A freestanding sheet of 2H-WSSe (3 layers thick) was studied in r²SCAN, where its calculated smallest direct gap equals 0.543 eV. In the lab, WSSe (alloy, P63/mmc) shows an optical gap of 1.77 eV (1 layer, micro-photoluminescence peak).
The (11-20) surface plane of InBPAs (P3m1) (film thickness 7.4 Å) was studied in PBEsol, where its calculated smallest direct gap equals 1.054 eV.
Within LDA, a sheet of ZrSSe (P63mc) (2 layers) is found to have a calculated smallest direct gap of 0.828 eV.
The (11-20) surface plane of GeSiCSn (P3m1) (film thickness 7.5 Å) was studied in PW91, where its calculated smallest direct gap equals 0.159 eV.
Within PBE0@PBE, the (11-20) surface plane of Ga2AlP2As (P3m1) (film thickness 5.9 Å) is found to have a calculated smallest direct gap of 1.862 eV.
The (010) surface plane of monoclinic HfO2 (P21/c) (film thickness 5.2 Å) was studied in PBEsol, where its calculated smallest direct gap equals 1.998 eV. Experimentally, bulk HfO2 (monoclinic, P21/c) has a smallest direct gap of 5.61 eV (powder, 300 K, diffuse reflectance).
The (11-20) surface plane of silver indium selenide AgInSe2 (P3m1) (film thickness 8.6 Å) was studied in PBE+D3(BJ), where its calculated smallest direct gap equals 0.847 eV. Experimentally, bulk AgInSe2 (chalcopyrite, I-42d) has a band gap of 1.23 eV (200 K, optical absorption).
Within LDA (VWN), a freestanding sheet of BN (P-6m2) (4 layers thick) is found to have a calculated smallest direct gap of 4.278 eV. Experimentally, BN (hexagonal (layered), P63/mmc) has a smallest direct gap of 6.42 eV (film, 300 K, photocurrent excitation spectroscopy).
The (010) surface of Ta2O5 (Cmmm) (19.5 Å film) was studied in PW91, where its calculated smallest direct gap equals 1.947 eV. When bulk Ta2O5 (Amm2) is measured, the band gap is 4.0 eV (powder, diffuse reflectance).
Within PBEsol, the (11-20) surface plane of magnesium zinc oxide MgZn2O3 (P3m1) (film thickness 8.1 Å) is found to have a calculated smallest direct gap of 1.735 eV. When MgZn2O3 (alloy, P63mc) is measured, the band gap is 3.99 eV (film, optical transmission).
hexagonal La2O3 (P-3m1) was studied in vdW-DF2, where its calculated smallest direct gap equals 3.969 eV. Experimentally, La2O3 (C-form, Ia-3) has an optical gap of 5.6 eV (film, onset of strong absorption, UV absorption edge).
Within HSE06@PBE, a freestanding sheet of ordered In0.5Ga0.5S (P63mc) (3 layers thick) is found to have a calculated smallest direct gap of 1.913 eV.
Within AM05, FeSi-type RuSi (P213) is found to have a calculated smallest direct gap of 0.316 eV. As measured, it has a band gap of 0.26 eV (electrical transport).
Within PBEsol+D3(BJ), the (110) surface plane of LaSO (Cmce) (film thickness 8.0 Å) is found to have a calculated smallest direct gap of 2.033 eV.
Within LDA, ordered GaTe0.5Se0.5 (P-3m1) (remark: doubtful: the gap is so narrow that the bands may be crossed or inverted) is found to have a calculated smallest direct gap of 0.081 eV. Experimentally, GaTe0.5Se0.5 (alloy, monoclinic, C2/m) has a band gap of 1.8 eV (nanostructure, photoluminescence).
Within HSE06, the (100) surface plane of In3PAsSb (Imm2) (film thickness 6.5 Å) is found to have a calculated smallest direct gap of 1.258 eV.
Within HSE06@PBE, the lanthanum lutetium oxide LaLuO3 (P3m1) is found to have a calculated smallest direct gap of 6.073 eV. Experimentally, LaLuO3 (perovskite, Pnma) has an optical gap of 5.6 eV.
Within HSE06, the (110) surface of CdO (Fm-3m) (11.7 Å film) is found to have a calculated smallest direct gap of 0.516 eV. As measured, bulk CdO (Fm-3m) has a smallest direct gap of 2.28 eV.
Within HSE06@PBE, the (100) surface plane of α-cristobalite-like CO2 (film thickness 4.1 Å) is found to have a calculated smallest direct gap of 6.971 eV.
The (11-20) surface plane of Ga2CS (R3m) (film thickness 7.0 Å) was studied in HSE06@PBE, where its calculated smallest direct gap equals 1.881 eV.
Within HSE06@PBE, SnSi2Ge3 (Pmn21) (remark: doubtful: the step to a band edge, which was taken from another method's bands, may not hold here) is found to have a calculated smallest direct gap of 0.928 eV.
Within HSE06@PBE, the (110) surface plane of rock-salt KCl (film thickness 13.3 Å) is found to have a calculated smallest direct gap of 5.637 eV. Experimentally, bulk KCl (Fm-3m) has a band gap of 8.7 eV (single crystal, direct).
Within HSE06, Na6SbBi (P-6m2) is found to have a calculated smallest direct gap of 0.574 eV.
The (110) surface plane of chalcopyrite AgInTe2 (film thickness 7.0 Å) was studied in r²SCAN, where its calculated smallest direct gap equals 1.558 eV. Experiment gives bulk AgInTe2 (I-42d) a smallest direct gap of 1.12 eV (300 K, absorption).